We ran PBEsol on BaSr2CaMg4Co4Ga8 (I4/mmm) and found that its D(E) averaged from about 0.4 eV below to about 0.4 eV above E_F is 0.559 states/eV per atom.
When Ag2TiGaO4 (C2/m) is calculated with PBEsol, the calculated E_g is 0.0 eV.
When La5Ag4Sn (P4/mmm) is calculated with vdW-DF3-opt2, the D(E) averaged from about 0.2 eV below to about 0.2 eV above E_F is 1.074 states/eV per atom.
When L10 PtFe ((001) in-plane biaxial strain of -0.8%) is calculated with PBEsol (remark: not the ground state), the volume per atom is 13 Å^3/atom. In the lab, unstrained PtFe (P4/mmm) shows a volume of 13.70 Å³/atom (diffraction).
When Cd7In3O2 (Cmmm) is calculated with mBEEF, the D(E) averaged from about 0.4 eV below to about 0.4 eV above E_F is 0.270 states/eV per atom.
When C15H10O2 (P-1) is calculated with r2SCAN+D3(BJ) (remark: doubtful), the effective mass of electrons is 3.44 m₀.
We ran HSE06 on CdZn7 (Fm-3m) and found that its D(E) averaged from about 0.2 eV below to about 0.2 eV above E_F is 0.333 states/eV per atom.
When Ag3In (I4/mmm) (uniaxial strain ∥ [001]: -0.8%) is calculated with MS2, the D(E) averaged from about 0.2 eV below to about 0.2 eV above E_F is 0.283 states/eV per atom and the average Fermi velocity is 13.13 10⁵ m/s.
When K2Cd2STeSe (Cm) ((001) in-plane biaxial strain of +1.5%) is calculated with HSE06, the volume per atom is 33 Å^3/atom.
We ran r2SCAN on La4IrO7 (C2/m) and found that its lattice parameter a is 13.58 Å, its b lattice parameter is 3.948 Å, its cell parameter along the c axis is 9.487 Å, its volumetric mass density is 7.667 g/cc, its avg. NN distance r_NN is 2.225 Å and its conventional unit cell angle β is 132.9 deg.
When Ru2NiAl4 (R-3m) is calculated with PBEsol, the stiffness matrix element C33 is 212.3 GPa, the stiffness matrix element C44 is 50.80 GPa, the Poisson's ratio (Voigt–Reuss–Hill average) is 0.336, the v_L (polycrystal) is 6.277 km/s, the v_t (polycrystal) is 3.119 km/s and the elastic Debye temperature θ_D is 431.4 K.
When PbSn2ZnS4 (P2/m) is calculated with PET-OMat-S (machine-learned potential), the Hill shear modulus is 16.44 GPa, the Hill-averaged Young's modulus is 44.80 GPa, the Poisson's ratio (Voigt–Reuss–Hill average) is 0.362, the v_L (polycrystal) is 3.676 km/s, the v_t (polycrystal) is 1.708 km/s and the elastic Debye temperature θ_D is 199.9 K.
When Sr2CaGa2As4 (C2/m) ((001) in-plane biaxial strain of -1.2%) is calculated with PBEsol, the volume per atom is 24 Å^3/atom.
When VNi (I41/amd) is calculated with PBEsol, the volume per atom is 12 Å^3/atom.
We ran HSE06 on MgGeZnSe3 (P3m1) (pressurized to 1 GPa) and found that its calculated E_g is 0.5 eV.
When TiFe2Ga (P4/mmm) is calculated with PBEsol, the volume per atom is 12 Å^3/atom. In experiments on TiFe2Ga (Fm-3m), the volume is 12.54 Å³/atom (diffraction).
We ran r2SCAN on Zr3AlN (Cmcm) ((010) in-plane biaxial strain of +1.6%) and found that its volume per atom is 18 Å^3/atom.
When Mg4Hf4Cu3AgZn4 (P-43m) is calculated with r2SCAN, the formation energy from the elements is -0.1 eV atom⁻¹.
When tetragonal yttrium pyrogermanate is calculated with r2SCAN, the frequency of the lowest Γ-point optical mode (negative values denote imaginary frequencies) is 65.10 cm^-1, the direction-averaged optical dielectric constant is 3.488, the mean long-wavelength refractive index is 1.868 and the optical anisotropy Δn (n_e − n_o) is -0.013. Experiment gives it a refractive index of 1.84.
When Al3SbAs2 (P-3m1) (P3m1 order with 17% unlike pairs) is calculated with r2SCAN, the volumetric mass density is 4.884 g/cc, the avg. NN distance r_NN is 2.645 Å, the lattice parameter a is 3.786 Å and the cell parameter along the c axis is 19.31 Å.
When Cu7Si2 (P-3m1) (pressurized to 12 GPa) is calculated with PBEsol, the D(E) averaged from about 0.2 eV below to about 0.2 eV above E_F is 0.228 states/eV per atom.
When TiCu2Ga (Fm-3m) is calculated with HSE06, the calculated E_g is 0.0 eV.
We ran RPA@r2SCAN on AlB4N5 (Imm2) and found that its formation energy from the elements is -1.2 eV atom⁻¹.
We ran LDA on W5Ir (Cmmm) (remark: doubtful: it includes the strain energy of another functional's geometry) and found that its formation energy from the elements is 0.1 eV atom⁻¹.